{"compound": "Si₂(CN₂)N₂", "space_group": "Pc", "system": "ISPIN = 1", "method": "r2SCAN+rVV10", "volume [Å³ per atom]": 12.6}
{"compound": "In₂AlAs₃", "space_group": "Cc", "method": "r2SCAN", "volume [Å³ per atom]": 26.4}
{"compound": "Sc₆Ni₂Pd", "space_group": "Immm", "method": "r2SCAN", "volume [Å³ per atom]": 19.2}
{"compound": "Th₅Si₆", "space_group": "Cmmm", "method": "PBEsol", "volume [Å³ per atom]": 22.6}
{"compound": "Mg₅V₂O₁₀", "space_group": "P2₁/m", "system": "ISPIN = 1", "method": "r2SCAN+U+rVV10", "volume [Å³ per atom]": 11.3}
{"compound": "Ba₄Si₃Br₂", "space_group": "P2₁/c", "method": "r2SCAN+rVV10", "volume [Å³ per atom]": 31.8, "measured": "volume = 31.82 Å³/atom (diffraction)"}
{"compound": "half-Heusler ZrCoSb", "space_group": "F-43m", "method": "r2SCAN", "volume [Å³ per atom]": 18.6}
{"compound": "CuAlTeSe", "space_group": "Cc", "method": "r2SCAN+rVV10", "volume [Å³ per atom]": 24.1}